[LDA] bunsenite (nickelous oxide): unit-cell parameter a = 4.061 Å; vs expt.: a = 4.195 Å (fcc, cubic phase above 210 C)
[HSE06+D3] Pr2Te4O11 (C2/c): unit-cell parameter a = 12.588 Å, b lattice parameter = 5.211 Å, lattice parameter c = 16.165 Å, unit-cell angle β = 106.07 deg
[GGA-PBE] KB6 (potassium hexaboride) (Pm-3m): unit-cell parameter a = 4.223 Å; vs expt.: a = 4.232 Å (CaB6 type, 300 K, X-ray diffraction)
[GGA-PBEsol] Mg2Pb (dimagnesium plumbide) (Fm-3m): unit-cell parameter a = 6.835 Å; vs expt.: a = 6.836 Å (antifluorite, 298 K)
[r2SCAN+rVV10] columbite manganese(II) niobate: unit-cell parameter a = 14.349 Å, b lattice parameter = 5.737 Å, lattice parameter c = 5.057 Å; vs expt.: a = 14.424, b = 5.761, c = 5.084 Å (diffraction, on the paper's own axes)
[LAK] chalcopyrite zinc germanium diarsenide: unit-cell parameter a = 5.774 Å, lattice parameter c = 11.409 Å; vs expt.: a = 5.672, c = 11.153 Å (chalcopyrite, 298 K)
[GGA-PBE] half-Heusler LiCdP: unit-cell parameter a = 6.126 Å; vs expt.: a = 6.096 Å (MgAgAs type)
[GGA-PBEsol] CsSmCdSe3 (Cmcm): unit-cell parameter a = 4.276 Å, b lattice parameter = 15.840 Å, lattice parameter c = 11.116 Å; vs expt.: a = 4.3, b = 15.779, c = 11.201 Å (153 K, diffraction, on the paper's own axes)
[r2SCAN+rVV10] Heusler Pd2ZrAl (Fm-3m): unit-cell parameter a = 6.404 Å; vs expt.: a = 6.394 Å (polycrystal, powder X-ray diffraction)
[revPBE+D3] MnGa4 (Im-3m): unit-cell parameter a = 5.526 Å; vs expt.: a = 5.596 Å (cubic PtHg4 type, 300 K, powder X-ray diffraction)
[HSE06+D3] full-Heusler Pd2MnSn: unit-cell parameter a = 6.317 Å; vs expt.: a = 6.383 Å (L2_1)
[optB88-vdW] Ruddlesden-Popper Ba2ZrS4: unit-cell parameter a = 4.972 Å, lattice parameter c = 15.783 Å; vs expt.: a = 4.854, c = 15.911 Å (single crystal, 100 K, single-crystal X-ray diffraction)
[HSE06+D3] beta-gallium monosulfide (P6_3/mmc): unit-cell parameter a = 3.558 Å, lattice parameter c = 15.236 Å; vs expt.: a = 3.587 Å (GaS type)
[GGA-PBEsol] hexagonal dipraseodymium trioxide: unit-cell parameter a = 3.864 Å, lattice parameter c = 6.006 Å; vs expt.: a = 3.85, c = 6 Å (A-type (hexagonal La2O3 type))
[optB88-vdW] cubic GaV4Se8: unit-cell parameter a = 10.231 Å; vs expt.: a = 10.135 Å (diffraction)
[B3LYP] BaTe4O9 (C2/c): unit-cell parameter a = 20.579 Å, b lattice parameter = 4.637 Å, lattice parameter c = 23.642 Å, unit-cell angle β = 112.96 deg
[rev-vdW-DF2] CaC2-type cerium dicarbide: unit-cell parameter a = 3.747 Å, lattice parameter c = 6.306 Å; vs expt.: a = 3.88, c = 6.46 Å (CaC2 type)
[MS2] Cs2CuNbSe4 (Fddd): unit-cell parameter a = 5.738 Å, b lattice parameter = 14.782 Å, lattice parameter c = 25.799 Å; vs expt.: a = 5.804, b = 14.486, c = 25.418 Å (293 K, X-ray diffraction, on the paper's own axes)
[GGA-PBEsol] B2 NiGa: unit-cell parameter a = 2.875 Å; vs expt.: a = 2.89 Å (CsCl type)
[r2SCAN+rVV10] hexagonal perovskite Ba5Nb4O15: unit-cell parameter a = 5.790 Å, lattice parameter c = 11.756 Å; vs expt.: a = 5.795, c = 11.788 Å (293 K, powder X-ray diffraction)
[rev-vdW-DF2] VMoO5 (vanadyl molybdate) (P4/n): unit-cell parameter a = 6.608 Å, lattice parameter c = 4.351 Å; vs expt.: a = 6.608 Å
[rev-vdW-DF2] full-Heusler Co2VGa: unit-cell parameter a = 5.726 Å; vs expt.: a = 5.783 Å (L2_1 cubic full Heusler, 300 K, powder XRD)
[r²SCAN] NaCl-type lithium hydride: unit-cell parameter a = 4.006 Å; vs expt.: a = 4.083 Å (rock-salt, 298 K, natural lithium, x-ray diffraction)
[r2SCAN+rVV10] Tl2TeI6 (P2_1/c): unit-cell parameter a = 7.682 Å, b lattice parameter = 8.340 Å, lattice parameter c = 13.541 Å, unit-cell angle β = 123.75 deg; vs expt.: a = 7.765, b = 8.174, c = 13.756 Å (X-ray powder diffraction, on the paper's own axes)
[LDA] Hg2SO4 (dimercury sulfate) (P2/c): unit-cell parameter a = 6.231 Å, b lattice parameter = 4.334 Å, lattice parameter c = 8.218 Å, unit-cell angle β = 92.02 deg; vs expt.: a = 6.277, b = 4.429, c = 8.36 Å (single crystal, 295 K, single-crystal X-ray diffraction, on the paper's own axes)
[OFR2] Heusler Co2TiSi: unit-cell parameter a = 5.697 Å; vs expt.: a = 5.733 Å (L2_1 Heusler, 300 K)
[r²SCAN] LiOH (P4/nmm): unit-cell parameter a = 3.518 Å; vs expt.: a = 3.549, c = 4.334 Å (tetragonal, single crystal, single-crystal neutron diffraction)
[r²SCAN] RbAuCl4 (rubidium tetrachloroaurate(III)) (C2/c): unit-cell parameter a = 12.463 Å, b lattice parameter = 5.905 Å, lattice parameter c = 9.984 Å, unit-cell angle β = 101.14 deg; vs expt.: b = 5.902 Å (crystal structure determination, on the paper's own axes)
[rev-vdW-DF2] hexagonal Laves phase ScOs2: unit-cell parameter a = 5.195 Å, lattice parameter c = 8.488 Å; vs expt.: a = 5.179, c = 8.484 Å (hexagonal Laves C14, MgZn2-type, 300 K, powder XRD)
[AM05] rocksalt potassium hydride: unit-cell parameter a = 5.684 Å; vs expt.: a = 5.7 Å (B1)
[r2SCAN+U] TbMnO3 (Pnma): unit-cell parameter a = 5.845 Å, b lattice parameter = 7.403 Å, lattice parameter c = 5.287 Å; vs expt.: a = 5.3, b = 5.853, c = 7.399 Å (orthorhombic perovskite, single crystal, Pbnm setting, single-crystal X-ray diffraction, on the paper's own axes)
[vdW-DF3-opt2] NaB15 (Imma): unit-cell parameter a = 5.826 Å, b lattice parameter = 10.260 Å, lattice parameter c = 8.406 Å; vs expt.: a = 5.847, b = 10.298, c = 8.415 Å (diffraction, on the paper's own axes)